DFT results

At the HSE06 level, wolframite-type WFeO4 shows a computed lowest direct bandgap of 2.24 eV and a computed band gap with SOC of 2.18 eV. According to HSE06, C11H8Br2 (space group #4) has a computed lowest direct bandgap of 3.26 eV and a computed band gap with SOC of 3.03 eV. According to HSE06, VRhKS3 (space group #11) has a computed lowest direct bandgap of 1.08 eV. According to HSE06, TlLi2CsCl6 (space group #8) has a computed lowest direct bandgap of 3.40 eV, a computed band gap with SOC of 3.29 eV and a computed smallest direct gap including spin–orbit coupling (SOC) of 3.41 eV. According to HSE06, Cs5TcO4Cl2 (space group Amm2) has a computed lowest direct bandgap of 2.78 eV. At the HSE06 level, double perovskite MoYSr2O6 shows a computed lowest direct bandgap of 1.39 eV. According to HSE06, SiPF (space group #160) has a computed lowest direct bandgap of 3.60 eV and a computed band gap with SOC of 3.33 eV. At the r²SCAN+U level, Fe4Nb2O9 (space group Cc) shows a computed lowest direct bandgap of 1.93 eV. According to HSE06, BaCeTcN4 (space group P21/m) has a computed lowest direct bandgap of 1.93 eV. At the HSE06 level, TlMnAsI6 (space group P312) shows a computed lowest direct bandgap of 2.42 eV and a computed band gap with SOC of 2.13 eV. At the HSE06 level, ZB InP shows a computed lowest direct bandgap of 1.42 eV and a computed band gap with SOC of 1.39 eV. Experiment gives it a band gap of 1.35 eV (300 K) and a band gap of 1.42 eV (zincblende). According to r²SCAN+rVV10, NpPbBr6 (space group #148) has a computed lowest direct bandgap of 1.57 eV and a computed band gap with SOC of 1.29 eV. According to r²SCAN+rVV10, PbCa3Te4 (space group #47) has a computed lowest direct bandgap of 1.94 eV and a computed band gap with SOC of 1.54 eV. At the HSE06 level, AlMgCsF6 (space group #74) shows a computed lowest direct bandgap of 9.50 eV and a computed band gap with SOC of 9.34 eV. At the HSE06 level, CuH (space group #186) shows a computed lowest direct bandgap of 2.43 eV and a computed band gap with SOC of 1.46 eV. According to HSE06, C4H12CuN2O6 (space group #15) has a computed lowest direct bandgap of 4.24 eV. At the r2SCAN level, PuMn3Li2S6 (space group #12) shows a computed lowest direct bandgap of 0.37 eV and a computed band gap with SOC of 0.40 eV. According to r2SCAN, Rh2O3(II) has a computed lowest direct bandgap of 0.98 eV. In the lab, Rh2O3 (III, Pbca) shows a band gap of 1.2 eV. At the HSE06 level, MgCu2O4 (space group #88) shows a computed lowest direct bandgap of 2.12 eV and a computed band gap with SOC of 2.12 eV. According to HSE06, alluaudite-type NaCdIn2P3O12 has a computed lowest direct bandgap of 5.13 eV and a computed band gap with SOC of 5.11 eV. At the HSE06 level, Ce2NI3 (space group C2/m) shows a computed lowest direct bandgap of 1.60 eV. At the r2SCAN level, Cs2TlLaF6 (space group P21/c) shows a computed lowest direct bandgap of 5.62 eV and a computed band gap with SOC of 5.15 eV. At the HSE06 level, Li12K2Te7 (space group #147) shows a computed lowest direct bandgap of 3.07 eV, a computed band gap with SOC of 2.90 eV and a computed smallest direct gap including spin–orbit coupling (SOC) of 3.00 eV. According to HSE06, GaCd3BiO6 (space group #160) has a computed lowest direct bandgap of 2.40 eV, a computed band gap with SOC of 1.04 eV and a computed smallest direct gap including spin–orbit coupling (SOC) of 2.33 eV.